Computed values

Pd₂PtFe₃ (Pmmm); PBEsol; electronic DOS in a window of about ±0.4 eV centered on the Fermi energy 0.752 states/eV per atom; spin polarization near EF -46.23 %; largest single-site spin moment (m_max) 2.992 μB
Ag₂Au₃Pt₂ (C2/m), (100) facet, 9.5 Å film; PBEsol; specific surface energy 1.48 J/m^2
Co₂GdB₂ (I4/mmm); PBEsol; electronic DOS in a window of about ±0.2 eV centered on the Fermi energy 0.357 states/eV per atom; spin polarization near EF 2.05 %; largest single-site spin moment (m_max) 6.982 μB
Ti8Co3Ni (C2/m); EAM (force field); polycrystalline transverse sound velocity 2.513 km s⁻¹; Debye characteristic temperature from elastic data 339.0 K
AlGaS3 (Cc); SevenNet-0 (machine-learned potential); mean atomic volume 25.2 A^3/atom
W₄VSi₁₀ (Fmmm), neutral Si vacancy (Vac(Si)) (next to 5 Si, 1 V and 4 W), 45-atom cell; r2SCAN; average nearest-neighbor outward relaxation at the defect site -0.013 Å; greatest distance moved by any host atom 0.146 Å
ScTl5S4 (C2/m), sheet, 2 layers; HSE06; average electron effective mass 0.36 m_0
YZnGa2 (P4/mmm), La substituting for Y, 1 in 8; r2SCAN; electronic DOS in a window of about ±0.4 eV centered on the Fermi energy 0.344 states/eV per atom
Ag₂GeS₃ (Cmc2₁); HSE06; computed maximum gap around the Fermi energy 1.655 eV; computed E_gap (HOMO-LUMO) 1.655 eV; vs measured: band gap 2.04 eV (powder, UV-vis diffuse reflectance)
pentavanadium octasulfide (C2/m); v2-sregTM; electronic DOS in a window of about ±0.4 eV centered on the Fermi energy 0.605 states/eV per atom; spin polarization near EF 15.02 %; largest single-site spin moment (m_max) 1.578 μB; vs measured: ordered moment 1.5 μB (for V, neutron diffraction)
InTlYRbI₆ (R3); PBEsol; second-order elastic constant C33 11.92 GPa; second-order elastic constant C44 4.39 GPa; highest Γ-point phonon frequency of the simulation cell 154.1 cm^-1; energy of mixing ΔE_mix (reference states: RbYIn₂I₆ and RbYTl₂I₆, both in space group R3) -0.681 meV per atom; ν (Hill average) 0.408; longitudinal acoustic velocity (polycrystalline average) 1.818 km s⁻¹
ScGeNbO₆ (P4₂nm); r²SCANh; computed maximum gap around the Fermi energy 3.452 eV; computed E_gap (HOMO-LUMO) 3.452 eV
GaZnFe₄ (C2/m), (110) facet, 14.0 Å film; r2SCAN; net magnetic moment μ 1.74 μB/atom
thallous oxide (R3̄m); rev-vdW-DF2; a-axis length 3.566 Å; c-axis length 38.12 Å; ρ 10.08 g/cc; average distance from each atom to its closest neighbor 2.553 Å; average interlayer spacing 6.353 Å; vs measured: a = 3.516, c = 37.84 Å (anti-CdI2 polytype, rhombohedral), density 10.36 g/cm³ (rhombohedral)
Al₄CoTi (Amm2), neutral Ti vacancy (V(Ti)), 36-atom cell, from the pure elements; PBEsol; defect formation energy 1.61 eV
CoFe₅Hf₆ (Immm); PBEsol+DMFT; computed electronic band gap 0.00 eV
wolframite-type iron(III) vanadate (P2/c), (001) facet, 4.8 Å film; HISS (remark: not the ground state; doubtful: the result may have an error that comes from the set-up or the analysis); largest single-site spin moment (m_max) 3.998 μB
ScFe12 (Immm), neutral Fe vacancy (site 1 of 3), 26-atom cell; r2SCAN; electronic DOS in a window of about ±0.4 eV centered on the Fermi energy 0.690 states/eV per atom; spin polarization near EF -56.26 %; net magnetic moment of the simulation cell (spin only) 59.37 μB; largest single-site spin moment (m_max) 2.927 μB
V₃Si₂ (P4/mbm), (100) facet, 6.3 Å film; r2SCAN; workfunction 4.52 eV
FeCuI₄ (C2); r2SCAN; largest single-site spin moment (m_max) 3.714 μB
ordered PtS₁.₂₅Te₀.₇₅ (Pm), freestanding sheet, 1 layer; LDA; computed direct gap Eg,dir 0.880 eV
Ru₃V₂Zr (P4/mmm), (110) facet, 8.4 Å film; rev-vdW-DF2; electronic DOS in a window of about ±0.2 eV centered on the Fermi energy 1.209 states/eV per atom
WV₉ (P2₁/m), (010) facet, 8.4 Å film; r²SCAN+SOC; workfunction 4.87 eV
rubidium superoxide (C2/c), (010) facet, 4.5 Å film; r²SCAN+D3(BJ); workfunction 3.52 eV
PdNbSi (P6̄2m), (101̄0) facet, 14.8 Å film; PBEsol; electronic DOS in a window of about ±0.2 eV centered on the Fermi energy 0.698 states/eV per atom
HgCd₂S₃ (P3m1), (112̄0) facet, 8.3 Å film; WC (remark: doubtful: it includes the strain energy of another functional's geometry); specific surface energy 0.33 J/m^2
LiScI4 (C2/m), sheet, 4 layers; HSE06+D3; cleaving energy 0.14 J/m^2
Pd₂Rh (I4/mmm), Ru incorporated on the Rh sublattice (Ru(Rh)), 1 in 9; r2SCAN; electronic DOS in a window of about ±0.4 eV centered on the Fermi energy 1.031 states/eV per atom; spin polarization near EF -21.34 %; largest single-site spin moment (m_max) 2.065 μB
HfZr2Se3Te3 (Cm); mBEEF; electronic DOS in a window of about ±0.2 eV centered on the Fermi energy 0.140 states/eV per atom
CoRuSc₆ (I4/mmm); HSE06; electronic DOS in a window of about ±0.2 eV centered on the Fermi energy 0.444 states/eV per atom; spin polarization near EF 76.58 %; largest single-site spin moment (m_max) 1.571 μB
antimony(III) sulfide (P1̄), freestanding sheet, 2 layers; HSE12s; computed electronic band gap 2.90 eV; vs measured: bulk Sb2S3 (Pnma): band gap 1.62 eV
KClF₆ (R3̄), (112̄0) facet, 11.2 Å film; r2SCAN; VBM depth below vacuum 8.44 eV